DFT results

GGA-PBEsol run on orthorhombic Ba1 O6 Pb1 Ti2 (#25), +3% (001) biaxial strain finished: a-axis lattice constant = 4.051 Å, unit cell dimension b = 8.086 Å, unit-cell parameter c = 3.948 Å, crystal density = 6.887 g/cm^3, average nearest-neighbor distance ⟨dNN⟩ = 2.073 Å, shortest Ba–X distance (X in the first shell) = 2.791 Å
GGA-PBEsol run on monoclinic Hg2 Te3 Zn1 (#5) finished: a-axis lattice constant = 7.449 Å, unit cell dimension b = 4.572 Å, unit-cell parameter c = 10.05 Å, crystal density = 8.251 g/cm^3, average nearest-neighbor distance ⟨dNN⟩ = 2.686 Å, interaxial angle β in the conventional cell = 92.44 deg
GGA-PBE run on FeCoP (Amm2) finished: a-axis lattice constant = 3.449 Å, unit cell dimension b = 9.891 Å, unit-cell parameter c = 5.754 Å, crystal density = 7.397 g/cm^3, average nearest-neighbor distance ⟨dNN⟩ = 2.211 Å
GGA-PBEsol run on NaCl-type ScS finished: a-axis lattice constant = 5.146 Å, crystal density = 3.753 g/cm^3, average nearest-neighbor distance ⟨dNN⟩ = 2.573 Å [measured: a = 5.166 Å (diffraction), density 3.66 g/cm³ (NaCl type, 298 K)]
GGA-PBE run on Y6ScInN8 (P2/m), +0.5% biaxial strain in the (001) plane finished: a-axis lattice constant = 5.977 Å, unit cell dimension b = 3.442 Å, unit-cell parameter c = 11.23 Å, crystal density = 5.873 g/cm^3, average nearest-neighbor distance ⟨dNN⟩ = 2.401 Å, shortest N–X distance (X in the first shell) = 2.346 Å
GGA-PBE run on orthorhombic Co1 Mn1 Ni1 Pd1 (#25), -2% (001) biaxial strain finished: a-axis lattice constant = 2.628 Å, unit cell dimension b = 3.534 Å, unit-cell parameter c = 5.399 Å, crystal density = 9.240 g/cm^3, average nearest-neighbor distance ⟨dNN⟩ = 2.505 Å, shortest Pd–X distance (X in the first shell) = 2.608 Å
GGA-PBEsol run on monoclinic Mo1 N3 Nb1 Zr1 (#11) finished: a-axis lattice constant = 5.133 Å, unit cell dimension b = 5.523 Å, unit-cell parameter c = 5.156 Å, crystal density = 8.429 g/cm^3, average nearest-neighbor distance ⟨dNN⟩ = 2.174 Å, interaxial angle β in the conventional cell = 119.7 deg
GGA-PBEsol run on Se3 Te1 W2, isolated sheet, -3% in-plane uniaxial strain perpendicular to the shortest lattice vector finished: a-axis lattice constant = 3.343 Å, unit cell dimension b = 5.573 Å, average nearest-neighbor distance ⟨dNN⟩ = 2.534 Å, thickness t measured between outermost atomic centres = 3.588 Å, shortest W–X distance (X in the first shell) = 2.500 Å, first-shell W bond distance (max.) = 2.703 Å
GGA-PBEsol run on orthorhombic Ge1 O8 Si2 Sn1 (#47) finished: a-axis lattice constant = 2.874 Å, unit cell dimension b = 6.200 Å, unit-cell parameter c = 6.299 Å, crystal density = 5.555 g/cm^3, average nearest-neighbor distance ⟨dNN⟩ = 1.831 Å, shortest Ge–X distance (X in the first shell) = 1.906 Å
GGA-PBE run on monoclinic Hf1 O8 Ti1 Zr2 (#6), -0.5% (010) biaxial strain finished: a-axis lattice constant = 5.380 Å, unit cell dimension b = 3.467 Å, unit-cell parameter c = 7.593 Å, crystal density = 6.490 g/cm^3, average nearest-neighbor distance ⟨dNN⟩ = 2.030 Å, shortest Zr–X distance (X in the first shell) = 2.063 Å
GGA-PBEsol run on monoclinic Al2 Cu1 Ni1 (#10), -1% (001) biaxial strain finished: a-axis lattice constant = 4.246 Å, unit cell dimension b = 2.683 Å, unit-cell parameter c = 4.708 Å, crystal density = 5.856 g/cm^3, average nearest-neighbor distance ⟨dNN⟩ = 2.511 Å, shortest Cu–X distance (X in the first shell) = 2.511 Å
GGA-PBE run on cubic Al1 Au1 In1 (#216) finished: a-axis lattice constant = 6.367 Å, crystal density = 8.717 g/cm^3, average nearest-neighbor distance ⟨dNN⟩ = 2.757 Å
GGA-PBEsol run on SrHfNi4Si4 (C2/m), -1.5% biaxial strain in the (010) plane finished: a-axis lattice constant = 10.10 Å, unit cell dimension b = 3.940 Å, unit-cell parameter c = 7.702 Å, crystal density = 7.171 g/cm^3, average nearest-neighbor distance ⟨dNN⟩ = 2.371 Å, shortest Hf–X distance (X in the first shell) = 2.920 Å
GGA-PBEsol run on monoclinic C1 Ge1 Pb2 (#8), -3% (100) biaxial strain finished: a-axis lattice constant = 14.19 Å, unit cell dimension b = 3.513 Å, unit-cell parameter c = 11.12 Å, crystal density = 9.052 g/cm^3, average nearest-neighbor distance ⟨dNN⟩ = 2.401 Å, shortest C–X distance (X in the first shell) = 2.220 Å
GGA-PBEsol run on CdZn3S4 (P3m1) finished: a-axis lattice constant = 3.859 Å, unit-cell parameter c = 12.76 Å, crystal density = 4.408 g/cm^3, average nearest-neighbor distance ⟨dNN⟩ = 2.341 Å
r²SCAN run on MgLa2WO6 (R-3) finished: a-axis lattice constant = 5.789 Å, unit-cell parameter c = 12.87 Å, crystal density = 7.760 g/cm^3, average nearest-neighbor distance ⟨dNN⟩ = 2.105 Å, shortest Mg–X distance (X in the first shell) = 2.061 Å, first-shell Mg bond distance (max.) = 2.061 Å
PBE+D3(BJ) run on trigonal Ga4 Se3 Te1 (#156), -2% (0001) biaxial strain finished: a-axis lattice constant = 3.776 Å, unit-cell parameter c = 16.28 Å, crystal density = 5.314 g/cm^3, average nearest-neighbor distance ⟨dNN⟩ = 2.473 Å, shortest Se–X distance (X in the first shell) = 2.475 Å, first-shell Se bond distance (max.) = 2.478 Å
PBE+U run on Sc2Mn2O7 (Fd-3m) finished: a-axis lattice constant = 9.702 Å [measured: a = 9.597 Å (powder X-ray diffraction)]
r²SCAN run on monoclinic Hf3 N6 Nb2 Ti1 (#12) finished: a-axis lattice constant = 13.73 Å, unit cell dimension b = 3.146 Å, unit-cell parameter c = 6.288 Å, crystal density = 10.76 g/cm^3, average nearest-neighbor distance ⟨dNN⟩ = 2.187 Å, interaxial angle β in the conventional cell = 104.2 deg
GGA-PBE run on orthorhombic I2 Sr1 (#62) finished: a-axis lattice constant = 12.57 Å, unit cell dimension b = 5.040 Å, unit-cell parameter c = 8.514 Å, crystal density = 4.204 g/cm^3, average nearest-neighbor distance ⟨dNN⟩ = 3.357 Å, shortest Sr–X distance (X in the first shell) = 3.332 Å [measured: a = 12.328, b = 4.92, c = 8.384 Å (diffraction, on the paper's own axes); I2 Sr1 (Pbca): density 4.55 g/cm³]
GGA-PBEsol run on tetragonal C1 Hf2 N1 (#123), -2.4% (001) biaxial strain finished: a-axis lattice constant = 3.140 Å, unit-cell parameter c = 4.588 Å, crystal density = 14.06 g/cm^3, average nearest-neighbor distance ⟨dNN⟩ = 2.220 Å, shortest N–X distance (X in the first shell) = 2.220 Å, first-shell N bond distance (max.) = 2.294 Å
GGA-PBE run on tetragonal O9 Sr3 Ti2 Zr1 (#123), +0.8% (001) biaxial strain finished: a-axis lattice constant = 4.068 Å, unit-cell parameter c = 11.96 Å, crystal density = 4.982 g/cm^3, average nearest-neighbor distance ⟨dNN⟩ = 2.148 Å, shortest O–X distance (X in the first shell) = 1.919 Å, first-shell O bond distance (max.) = 2.118 Å
LDA run on tetragonal Bi1 Ca2 O6 Ta1 (#87), under 8 GPa finished: a-axis lattice constant = 5.586 Å, unit-cell parameter c = 8.260 Å, crystal density = 7.295 g/cm^3, average nearest-neighbor distance ⟨dNN⟩ = 2.064 Å, shortest O–X distance (X in the first shell) = 1.935 Å, first-shell O bond distance (max.) = 1.953 Å
GGA-PBEsol run on Cd3SeTe2 (Imm2) finished: a-axis lattice constant = 4.487 Å, unit cell dimension b = 13.45 Å, unit-cell parameter c = 6.321 Å, crystal density = 5.844 g/cm^3, average nearest-neighbor distance ⟨dNN⟩ = 2.690 Å, shortest Se–X distance (X in the first shell) = 2.634 Å
LDA run on hexagonal Ge1 In2 Mg1 O6 (#187), under 6 GPa finished: a-axis lattice constant = 3.375 Å, unit-cell parameter c = 11.30 Å, crystal density = 6.298 g/cm^3, average nearest-neighbor distance ⟨dNN⟩ = 1.920 Å, shortest O–X distance (X in the first shell) = 1.755 Å, first-shell O bond distance (max.) = 2.047 Å
GGA-PBEsol run on tetragonal O6 Pb1 Sr1 Ti2 (#123), +2.25% (001) biaxial strain finished: a-axis lattice constant = 3.992 Å, unit-cell parameter c = 7.702 Å, crystal density = 6.582 g/cm^3, average nearest-neighbor distance ⟨dNN⟩ = 2.122 Å, shortest Pb–X distance (X in the first shell) = 2.799 Å, first-shell Pb bond distance (max.) = 2.823 Å
PBE+U run on monoclinic Al3 Co1 O8 Sr2 (#4) finished: a-axis lattice constant = 5.234 Å, unit cell dimension b = 9.014 Å, unit-cell parameter c = 8.610 Å, interaxial angle β in the conventional cell = 93.40 deg
GGA-PBEsol run on rhombohedral Mg1 Ni1 O2 (#166), +2.4% (0001) biaxial strain finished: a-axis lattice constant = 3.051 Å, unit-cell parameter c = 13.90 Å, crystal density = 5.112 g/cm^3, average nearest-neighbor distance ⟨dNN⟩ = 2.106 Å, shortest Ni–X distance (X in the first shell) = 2.105 Å, first-shell Ni bond distance (max.) = 2.105 Å
GGA-PBEsol run on orthorhombic Mg3 S3 Se1 Zn1 (#25) finished: a-axis lattice constant = 3.982 Å, unit cell dimension b = 8.038 Å, unit-cell parameter c = 5.615 Å, crystal density = 2.896 g/cm^3, average nearest-neighbor distance ⟨dNN⟩ = 2.408 Å, shortest S–X distance (X in the first shell) = 2.342 Å
GGA-PBEsol run on Sr2TiMnO6 (P4/mmm), +1.6% biaxial strain in the (001) plane (remark: not the ground state) finished: a-axis lattice constant = 3.919 Å, unit-cell parameter c = 7.583 Å, crystal density = 5.333 g/cm^3, average nearest-neighbor distance ⟨dNN⟩ = 2.073 Å, shortest O–X distance (X in the first shell) = 1.854 Å, first-shell O bond distance (max.) = 1.959 Å
GGA-PBE run on zeta′-Au5Sn, under uniaxial strain of -3% in the [1-100] direction finished: a-axis lattice constant = 5.086 Å, unit-cell parameter c = 14.76 Å, crystal density = 16.24 g/cm^3, average nearest-neighbor distance ⟨dNN⟩ = 2.890 Å, shortest Sn–X distance (X in the first shell) = 2.899 Å, first-shell Sn bond distance (max.) = 3.031 Å [measured: unstrained Au5Sn (ζ', hcp, R32): density 17.08 g/cm³; unstrained Au5Sn (R32): a = 5.092, c = 14.333 Å (diffraction)]
PBE+D3(BJ) run on ZrSn3S3Se5 (Pm) finished: a-axis lattice constant = 6.561 Å, unit cell dimension b = 3.749 Å, unit-cell parameter c = 11.92 Å, crystal density = 5.317 g/cm^3, average nearest-neighbor distance ⟨dNN⟩ = 2.625 Å, interaxial angle β in the conventional cell = 90.98 deg